{"formula": "W₂₃RhN₄₈", "sg": "C222, no. 21", "xc": "r²SCAN", "volume [Å³ per atom]": 20.7}
{"formula": "Ga₂Sr₃O₆", "sg": "I4/mmm, no. 139", "xc": "HSE", "calculated least direct gap [eV]": 3.60, "calculated band gap with spin-orbit coupling [eV]": 2.89}
{"formula": "CaCu5-type Fe₅Y(213̄1) slab", "sg": "P6/mmm, no. 191", "xc": "r²SCAN", "surface energy [J/m²]": 2.07}
{"formula": "BiLiO₂(010) slab", "sg": "Ibam, no. 72", "xc": "r2SCAN+rVV10", "surface energy [J/m²]": 0.25}
{"formula": "Cu₃PTe₄", "sg": "I4̄2m, no. 121", "xc": "r2SCAN+rVV10", "density [g/cm³]": 6.03, "energy above competing phases [meV/atom]": 59, "cohesive energy [eV/atom]": 3.26, "states at Fermi level [per eV per atom]": 0.12}
{"formula": "ordered Mg₀.₂Hg₀.₈Te", "sg": "I4̄m2, no. 119", "xc": "the study of doping limits (r2SCAN+rVV10, against HSE06's band edges)", "n-type doping limit below the conduction-band bottom [eV]": -0.42, "p-type doping limit above the valence-band top [eV]": -0.13}
{"formula": "schafarzikite-type ZnSb₂O₄", "xc": "HSE", "volume [Å³ per atom]": 15.8, "expt.": "volume = 15.28 Å³/atom (diffraction)"}
{"formula": "BeLiAs", "sg": "P4/nmm, no. 129", "xc": "derived from r2SCAN, and from the RPA on the lowest face (on RPBE's orbitals, with r2SCAN's relaxation)", "Griffith toughness by the RPA [MPa √m]": 0.292}
{"formula": "Pt₁₃B₂", "sg": "P1̄, no. 2", "case": "S interstitial defect", "xc": "r²SCAN", "volume that one added S atom takes up [Å³]": 17.2, "change of the cell's net moment with one S atom added [μB]": 0.00}
{"formula": "Pt₄Ac₂Ge", "sg": "P2₁/m, no. 11", "xc": "r²SCAN", "volume [Å³ per atom]": 22.3}
{"formula": "ordered Sr₀.₂₅Ca₀.₇₅O", "sg": "Pm3̄m, no. 221", "case": "Co interstitial defect", "xc": "r2SCAN, against HSE06's band edges", "defect's donor level, below the conduction-band bottom [eV]": 1.83, "defect's acceptor level, above the valence-band top [eV]": 4.49, "defect's deepest level, from the nearer band edge [eV]": 2.23}
{"formula": "RhSmH₃", "sg": "Cmcm, no. 63", "xc": "r²SCAN", "shear modulus [GPa]": 58, "Young's modulus [GPa]": 147}
{"formula": "ordered Mg₀.₂₅Hg₀.₂₅Zn₀.₅Se", "sg": "I4̄2m, no. 121", "case": "H interstitial defect", "xc": "the study of a defect (r2SCAN+rVV10, against HSE06's band edges)", "defect's formation energy in mid-gap, under the growth that favours it [eV]": 1.46}
{"formula": "alpha-Gd₂Si₂O₇", "case": "neutral O vacancy defect", "xc": "r²SCAN", "change of the net moment by a vacancy [μB]": 0.00}
{"formula": "Pt₄RbGe₄(130) slab", "sg": "I4/m, no. 87", "xc": "r²SCAN", "work function [eV]": 3.76}
{"formula": "ScNbFe4", "sg": "F-43m", "xc": "r²SCAN", "density [g/cm³]": 7.10, "energy above competing phases [meV/atom]": 7, "cohesive energy [eV/atom]": 4.96, "states at Fermi level [per eV per atom]": 0.70}